Compound & Space group & System & experiment & Functional & Remark & Result \\
\hline
CdZn$_4$S$_3$Te$_2$ & Imm2 & - & - & PET-OMat-S+D3(BJ) (machine-learned potential) & - & Voigt–Reuss–Hill shear modulus 22.46 GPa; E$_{VRH}$ 59.81 GPa; Hill-averaged Poisson ratio 0.332; longitudinal sound velocity v$_l$ (polycrystalline) 4.204 km/s; transverse elastic wave velocity in the polycrystal 2.109 km/s; Debye temperature (elastic) 244.6 K \\
ZnAu$_3$ & Pm$\bar{3}$m & - & - & hybrid DFT (HSE06) & - & E$_{form}$ -0.15 eV/atom \\
SnGe3Si6 & R3m & -1.2% biaxial strain in the (0001) plane & - & MACE-MPA-0 (machine-learned potential) & - & atomic volume 22.2 Å³/atom \\
TaNbRu$_4$Co$_2$ & I4/mmm & - & - & DFT-PBEsol & - & density of electronic states g(E) within roughly 0.2 eV on either side of the Fermi level 1.082 states/eV per atom; Voigt–Reuss–Hill shear modulus 136.0 GPa; E$_{VRH}$ 352.6 GPa; stiffness matrix element C11 499.5 GPa; stiffness matrix element C12 123.8 GPa; stiffness matrix element C13 238.5 GPa \\
Ca$_2$Ag$_3$ & Immm & - & - & DFT-PBEsol & - & bulk modulus B 53 GPa \\
MgNb$_2$Ni$_3$ & P4/mmm & biaxially strained by -1.6% in the (001) plane & - & DFT (r2SCAN) & - & density of electronic states g(E) within roughly 0.2 eV on either side of the Fermi level 0.628 states/eV per atom; ΔE vs. the undeformed cell 5.206 meV per atom; mean in-plane normal stress in the tension-positive convention -3.901 GPa \\
MoIr3 & P63/mmc & +1.5% biaxial strain in the (0001) plane, other dimensions held & - & DFT-PBEsol & without LO-TO splitting & highest Γ-point phonon frequency 213 1/cm \\
PdIn & Pm-3m & - & - & AM05 & - & atomic volume 17.0 Å³/atom \\
orthorhombic perovskite potassium niobate & - & +3.38% shear, axes [001] and [100] & - & evGW0@r2SCAN & - & calculated minimum direct band gap 4.795 eV \\
HfTaAsP & P6$_3$mc & - & - & DFT (r2SCAN) & - & E$_{form}$ -0.97 eV/atom \\
AlTeSe & P1 & cell parameters taken from ScTeSe & - & SG4 & - & calculated band-gap energy 0.00 eV \\
AuZn & P4/nmm & - & AuZn (Pm-3m): volume = 16.23 Å³/atom (diffraction) & PET-MAD-S 1.6 (machine-learned potential) & - & atomic volume 16.3 Å³/atom \\